Calculated properties

Experimentally, ZrCo3B2 (R-3m) has a = 8.427, c = 9.128 Å (polycrystal, powder XRD). Calculations on ZrCo3B2 (No. 166) with PBE yield a unit-cell edge length a of 8.402 Å and a c-axis lattice parameter of 9.033 Å.
Calculations on CrWN2 (No. 164) (under uniaxial strain of -2% in the [0001] direction) with PBEsol (remark: doubtful) yield an atomic volume of 8.9 Å³ per atom.
When unstrained Ti (P63/mmc) is measured, the volume is 17.66 Å³/atom (diffraction). With PET-OMAD-S (machine-learned potential), we obtain for omega-Ti (under uniaxial strain of +1% in the [11-20] direction) an atomic volume of 16.5 Å³ per atom.
Calculations on HfNbN2 (P-6m2) with SevenNet-0 (machine-learned potential) yield a compression modulus of 292 GPa.
With LDA (VWN), we obtain for D023 HfAl3 a density of states within about 0.2 eV of the Fermi energy of 0.284 states/eV per atom.
Calculations on ordered Mg0.75Zn0.25O (No. 25) (+1.5% equibiaxial strain in (010), other strain components zero) with PBEsol yield a lowest optical phonon frequency at Γ (imaginary shown as negative) of 96.99 1/cm, a direction-averaged optical dielectric constant of 3.433 and a polarization-averaged long-wavelength refractive index of 1.853.
With PBE, we obtain for GaAl4PAs4 (No. 160) a hole effective mass (harmonic mean over directions) of 0.212 m_0, a Hill shear modulus of 41.51 GPa, a polycrystalline Young's modulus (Hill) of 103.7 GPa, a C11 of 131.9 GPa and a C12 of 41.65 GPa.
Calculations on VZr2CN2 (I4mm) with MACE-MPA-0 (machine-learned potential) yield a ΔEf of -1.17 eV/atom.